In experiments on BaVSe3 (P63/mmc), a = 6.999, c = 5.862 Å (diffraction). We ran PBE on hexagonal BaVSe3 and found that its a-axis lattice constant is 7.009 angstrom, its unit-cell edge length c is 5.987 angstrom, its density ρ is 5.545 g/cm³, its nearest-neighbor distance averaged over all atoms is 2.715 angstrom and its average bond length from Ba to its 12 closest atoms is 3.558 angstrom.
We ran r2SCAN on oxygen-site chlorine (site 1 of 5) in In2GeSiO7 (Cm) (1 out of 21) and found that its a-axis lattice constant is 6.813 angstrom, its b-axis length is 8.893 angstrom, its unit-cell edge length c is 4.873 angstrom, its average distance from the dopant atom to the nearest neighboring atom is 2.202 angstrom and its ΔV_atom/V_atom is 4.783 %.
We ran PBEsol on a neutral missing zinc atom in thiospinel ZnCo2S4 (28-atom supercell, elemental reference states) (remark: doubtful: it includes the strain energy of another functional's geometry) and found that its formation enthalpy is 2.20 eV.
We ran r2SCAN on CsRb3F4 (Pm-3m) and found that its transverse sound velocity vt of the polycrystalline aggregate is 1.774 km/s and its θD from elastic constants is 205.3 K.
We ran PBE on CuSnO2 (I4mm) and found that its magnetization M is 0.00 μ_B/atom.
When zirconium-site yttrium in hafnium zirconate (HfZrO4) (I4_1/a) (1 out of 4) is calculated with WC (remark: doubtful: it includes the strain energy of another functional's geometry), the substitutional energy is 2.26 eV.
We ran PBE+D3(BJ) on a neutral missing sulfur atom (next to 3 Ta) in TaWS4 (P-6m2) (24-atom supercell, elemental reference states) and found that its formation enthalpy is 3.18 eV.
When Mo3SeS5 (Cm) is calculated with PBE+D3(BJ), the formation energy from the elements is -0.95 eV per atom.